Computed values

## cubic BaZrO₃, -1.6% isotropic strain within the (110) plane
GW (G₀W₀@LDA) results
calculated band gap: 4.69 eV
measured: unstrained BaZrO3 (cubic perovskite, Pm-3m): band gap 4.8 eV (powder, UV-visible spectroscopy)

## manganochromite (MnCr₂O₄)
GGA-PBEsol results
calculated band gap: 0.91 eV
measured: band gap 2.5 eV (single crystal, 10 K, optical conductivity onset from reflectivity)

## KCuH₃ in Pm3̄m
GGA-PBEsol results
calculated band gap: 0.00 eV

## ordered In₀.₅Al₀.₅P in P4̄m2
GW (G₀W₀@PBE) results
calculated band gap: 2.24 eV
measured: In0.5Al0.5P (alloy, F-43m): smallest direct gap 2.69 eV (film, 5 K)

## HfSnS₄ in P3̄m1, +1.2% isotropic strain within the (0001) plane
PBE+D3(BJ) results
calculated band gap: 0.88 eV

## SnO₂ in P4₂/nmc
HSE06@PBE results
calculated band gap: 2.40 eV
measured: SnO2 (P42/mnm): band gap 3.6 eV (bulk)

## Co2PdNiGe4 in Pm, on the lattice of Pt2PdNiGe4
rSCAN results
calculated band gap: 0.00 eV

## RbNaSe in F4̄3m
HSE06@PBE results
calculated band gap: 2.63 eV

## InAlAsSb in Pmm2
GW (G₀W₀@PBE) results
calculated band gap: 0.72 eV

## Nb2Ru3Ag in R-3m
GGA-PBE results
calculated band gap: 0.00 eV

## HfMg in Cmcm
GGA-PBE results
calculated band gap: 0.00 eV

## TaCl2Br2 in Cm, at 3 GPa
vdW-DF2 results
calculated band gap: 0.99 eV

## CaFeO2 in P4/mmm
r²SCAN results
calculated band gap: 0.00 eV

## NbSi₃C₂Ge₂ in P3m1, pressurized to 6 GPa
SCAN results
calculated band gap: 0.00 eV

## ordered PbTe₀.₅S₀.₅ in R3̄m, +2% uniaxial deformation along [112̄0]
DFT-LDA results
calculated band gap: 0.16 eV

## antiperovskite Ca₃SnO
HSE results
calculated band gap: 0.45 eV